Computed values

Experimentally, YAlO3 (P63/mmc) has a volume of 12.34 Å³/atom (diffraction). According to hybrid DFT (HSE06), yttrium orthoaluminate (YAlO3) (Pnma, no. 62) has a mean atomic volume of 10.1 Å3/atom.
According to hybrid DFT (HSE06), Pb2TiO4 (I4/mmm) has a mean atomic volume of 14.0 Å3/atom.
According to hybrid DFT (HSE06), Sc5GaN6 (C2/m, no. 12) (biaxially strained by +2% in the (001) plane) has a mean atomic volume of 11.4 Å3/atom.
Experimentally, CsPbCO3F (P-6m2) has a volume of 18.35 Å³/atom (293 K, diffraction). According to WC, CsPbCO3F (P-6m2, no. 187) has a mean atomic volume of 17.6 Å3/atom.
According to MACE-MPA-0 (machine-learned potential), Mo5Cu (C2/m, no. 12) has a mean atomic volume of 15.5 Å3/atom.
According to DFT (r2SCAN), V3Ru2 (P4/mmm, no. 123) has a mean atomic volume of 13.3 Å3/atom.
According to rVV10, C6N6O3 (P2_1, no. 4) (at 6 gigapascals) has a mean atomic volume of 10.3 Å3/atom.
At the DFT-PBEsol level, Cu2NiSn3 (Cmmm) shows a mean atomic volume of 17.9 Å3/atom.
According to PET-OMat-S (machine-learned potential), Cr2TiVN4 (Cm) has a mean atomic volume of 9.0 Å3/atom.
According to AM05, SiGe7 (P-4m2) (+1.5% uniaxial strain along [001]) has a mean atomic volume of 22.9 Å3/atom.
According to MACE-MPA-0 (machine-learned potential), InAlBP3 (Imm2, no. 44) has a mean atomic volume of 19.1 Å3/atom.
At the SevenNet-l3i5 (machine-learned potential) level, SrBiFeNbO6 (R3, no. 146) (biaxially strained by -2.25% in the (0001) plane) shows a mean atomic volume of 13.5 Å3/atom.
At the rigid-ion Morse (force field) level, Ba2SrTi3O9 (Pm, no. 6) (remark: doubtful) shows a mean atomic volume of 12.6 Å3/atom.
As measured, unstrained AgGaS2 (I-42d) has a volume of 21.15 Å³/atom (diffraction). According to DFT-PBEsol, chalcopyrite AgGaS2 (I-42d) (+2.4% biaxial strain in the (100) plane) has a mean atomic volume of 21.2 Å3/atom.
At the hybrid DFT (HSE06) level, TlBr2I (P6_3/mmc, no. 194) shows a mean atomic volume of 51.3 Å3/atom.
At the hybrid DFT (HSE06) level, CaGa (Pnma, no. 62) shows a mean atomic volume of 26.9 Å3/atom.